Within DFT (LDA), 1T-hafnium disulfide (P-3m1) is found to have a wavenumber of the lowest-lying optical phonon at the Brillouin zone centre (negative if imaginary) of 154.5 cm⁻¹.
F2 Mo1 O3 V1 (Cmcm) was studied in PBE+U, where its magnetic moment per atom equals 0.43 μB per atom.
Within DFT (LDA), palladium(II) selenide (P42/mmc) is found to have a cell volume per atom of 20.9 Å^3/atom. Experiment gives PdSe (P42/mbc) a volume of 19.50 Å³/atom (153 K, diffraction).
YIn2AlN4 (Pm) was studied in HSE06@PBE, where its calculated lowest direct band-gap energy E_dir equals 1.986 eV.
A sheet of Ga2TeSe (+1% uniaxial strain in its plane, at right angles to a shortest lattice vector) was studied in DFT (PBEsol) (remark: doubtful), where its valence band maximum below the vacuum level equals 5.44 eV.
Within WC, tetragonal barium peroxide (I4/mmm) (uniaxially strained by -1% along [100]) is found to have an electron effective mass m* of 0.54 m_e.
Cd2 Pb1 Sn1 Te8 Zn4 (Pm) (biaxially strained by -1.2% in the (010) plane) was studied in HSE06@PBE, where its calculated lowest direct band-gap energy E_dir equals 1.731 eV.
Within DFT (LDA), ordered Al1.5Ga0.5O3 (R3) (remark: doubtful: it includes the strain energy of another functional's geometry) is found to have an enthalpy of formation of -3.16 eV atom⁻¹.
Within DFT (PBEsol), Ag1 I3 Na2 (P-3m1) is found to have a Debye temperature derived from elastic moduli of 151.3 K.
S4 Se2 V3 (P-3m1) (ε = +1.5% along [11-20], all other strain components zero) was studied in PBE+D3(BJ) (remark: doubtful), where its magnetic moment per atom equals 0.16 μB per atom.
C1 Ge2 Sn3 (I-4m2) (uniaxially strained by +1.5% along [110]) was studied in PET-OMAD-S (machine-learned potential), where its total energy per atom referenced to zero strain equals 0.972 meV per atom and its uniaxial normal stress (compression negative) equals 0.903 GPa.
Within MACE-MPA-0 (machine-learned potential), ordered Zn0.5Cd0.5Ga0.5Al1.5O4 (R3m) is found to have a wavenumber of the lowest-lying optical phonon at the Brillouin zone centre (negative if imaginary) of 145.3 cm⁻¹.
RbKO8Br2 (R3m) was studied in PBE+D3(BJ) (remark: doubtful), where its directionally averaged hole effective mass (harmonic mean) equals 2.777 m_e.
Within DFT (PBE), MgZn4S5 (R3m) is found to have a directionally averaged hole effective mass (harmonic mean) of 0.472 m_e, a G_VRH of 28.94 GPa, a Hill-averaged Young's modulus of 75.72 GPa, an elastic stiffness c11 of 108.0 GPa and an elastic stiffness c12 of 49.50 GPa.
CsI (Fm-3m) was studied in hybrid DFT (HSE06), where its calculated bandgap energy equals 4.89 eV. Measurements on CsI (Pm-3m) find a band gap of 6.2 eV.
Within rev-vdW-DF2, SnBr2 (Pnma) is found to have a unit cell dimension a of 8.470 Å, a length of lattice vector b of 4.200 Å, a unit-cell edge length c of 10.45 Å, a density of 4.976 g/cc, a mean nearest-neighbour (NN) spacing of 2.869 Å and a shortest Br–neighbor distance in the first coordination shell of 2.845 Å. Experiment gives it a = 8.394, b = 4.237, c = 10.525 Å (X-ray powder diffraction, on the paper's own axes) and a density of 4.92 g/cm³.
Sb2PAs (R3m) was studied in DFT (PBE), where its enthalpy of formation equals 0.19 eV atom⁻¹.
Within MACE-MPA-0+D3(BJ) (machine-learned potential), HfZrO4 (P-4m2) is found to have a wavenumber of the lowest-lying optical phonon at the Brillouin zone centre (negative if imaginary) of 67.02 cm⁻¹.
W4S7Se (P3m1) (+2.4% biaxial strain in the (0001) plane) was studied in PBE+D3(BJ), where its strain perpendicular to the (0001) plane equals -0.761 %.
Cr2 La2 O7 (Cc) was studied in DFT (r2SCAN), where its maximum site-projected spin moment equals 2.200 μB.
ordered Hf0.25Ti0.75Si (Pm) was studied in PET-OMAD-S (machine-learned potential), where its cell volume per atom equals 15.1 Å^3/atom.
Ru1 Se1 Te1 (Pmn21) was studied in MACE-MPA-0 (machine-learned potential), where its wavenumber of the lowest-lying optical phonon at the Brillouin zone centre (negative if imaginary) equals 95.24 cm⁻¹.
LuCo2GeSi (I4mm) was studied in DFT (PBE), where its wavenumber of the lowest-lying optical phonon at the Brillouin zone centre (negative if imaginary) equals 118.4 cm⁻¹.
ordered Cs1.5Rb0.5LiInCl6 (R3m) was studied in DFT (PBEsol), where its enthalpy of formation equals -1.71 eV atom⁻¹.